Computed values

Compound  Symmetry  Case  expt.  Method  Theoretical electronic band gap [eV]
BiScO3  #99  under 5 GPa  -  PBEsol  1.28
CdZnSSe  #156  uniaxial strain ∥ [0001]: +1.2%  Cd0.5Zn0.5S0.5Se0.5 (wurtzite, P63mc): band gap = 2.45 eV (film, 300 K, optical transmission)  LAK  1.51
CsI  Fm-3m  -  CsI (B2 (CsCl-type), Pm-3m): band gap = 6.3 eV  LAK  4.22
Ca2ZrMnBi4  #115  -  -  PBEsol  0.00
TiSiO4  Cmmm  -1% uniaxial strain along [001]  -  PBE0  3.36
NbWSe4  #12  (100) in-plane biaxial strain of +2%, no out-of-plane cell relaxation  -  GFN1-xTB (tight binding)  0.00
InGa3O6  #146  -  In0.5Ga1.5O3 (alloy, monoclinic beta-Ga2O3 type (dominant), C2/m): band gap = 4.55 eV (film)  PBE  1.83
InAl2GaO6  R3  +1% biaxial strain in the (0001) plane  -  PBE  2.75